AgAl (R-3m): theory against experiment

### Lattice constant c
| source | value | notes |
|---|---|---|
| expt. | 26.884 Å | diffraction |
| DFT-PBEsol | 26.57 Å | calculated |
| DFT-PBE | 26.96 Å | calculated |

### Volume
| source | value | notes |
|---|---|---|
| expt. | 17.18 Å³/atom | diffraction |
| DFT (LDA) | 15.81 Å³/atom | calculated |
| DFT-PBE | 17.04 Å³/atom | calculated |
| PET-MAD-S 1.6 (machine-learned potential) | 16.58 Å³/atom | calculated |
| DFT-PBEsol | 16.29 Å³/atom | calculated |
| CHGNet 0.3.0 (machine-learned potential) | 17.14 Å³/atom | calculated |
| PET-OMAD-S (machine-learned potential) | 16.29 Å³/atom | calculated |
| PW91 | 17.13 Å³/atom | calculated |
| EAM (force field) | 16.72 Å³/atom | calculated |
| MACE-MPA-0 (machine-learned potential) | 16.91 Å³/atom | calculated |
| DFT-r2SCAN | 16.54 Å³/atom | calculated |
| PET-OMat-S (machine-learned potential) | 17.06 Å³/atom | calculated |

### Lattice constant a
| source | value | notes |
|---|---|---|
| expt. | 2.975 Å | diffraction |
| DFT-PBE | 2.959 Å | calculated |
| DFT-PBEsol | 2.915 Å | calculated |